First-principles data

formula; space group; case; method; remark; bulk modulus [GPa]; experimental value
1T-SnSSe; -; -; PBE+D3(BJ); -; 36; -
KSrCl3; No. 127; -; PET-OMAD-S (machine-learned potential); -; 23; -
CuGaBr4; No. 12; -; LDA; -; 35; -
Ga2Al3P2As3; No. 160; -; MACE-MPA-0 (machine-learned potential); -; 82; -
YReOs2Si2; No. 65; -; PET-OMat-S (machine-learned potential); -; 214; -
body-centered cubic Rb; -; -; r2SCAN; -; 2; bulk modulus = 2.5 GPa (bcc)
rock-salt SnC; -; -; PBE; -; 134; -
Zr2CTl MAX phase; -; at the lattice parameters of Zr2CSn; r2SCAN; -; 143; -
Sn4Si3C; No. 6; -; rev-vdW-DF2; -; 51; -
GeHfO4; No. 65; -; MACE-MPA-0 (machine-learned potential); -; 195; GeHfO4 (I41/a): bulk modulus = 242 GPa (high-pressure angle-dispersive powder X-ray diffraction)
Hg2SSe; No. 156; -; r2SCAN; -; 53; -
ThSi2; No. 141; -; PBEsol; -; 116; -
K2TaSbO6; No. 225; -; r2SCAN; -; 192; -
TiCu; R-3m; -; EAM (force field); doubtful: it relaxed to a cell whose proportions differ from the given one's by over 8%; 90; -
ScBi2TiO6; R3; -; PET-OMat-S (machine-learned potential); -; 112; -
Fe2NiPdB4; No. 6; -; MACE-MPA-0 (machine-learned potential); -; 232; -
InVO3; Pnma; -; PET-OMat-S (machine-learned potential); -; 175; -
Zn3PAs; Cmme; -; MACE-MPA-0 (machine-learned potential); -; 70; -
NiHgF3; Pm-3m; -; r2SCAN; -; 100; -
GeSSe; No. 156; -; rVV10; -; 37; -
TiSiTaC3; No. 21; -; PET-OMAD-S (machine-learned potential); -; 193; -
IrCu; No. 12; -; SevenNet-l3i5 (machine-learned potential); -; 195; -
AuNi3; No. 47; -; PET-OMat-S (machine-learned potential); -; 179; -
Cd4Hg2S3Se3; P3m1; -; Stillinger-Weber (force field); -; 58; -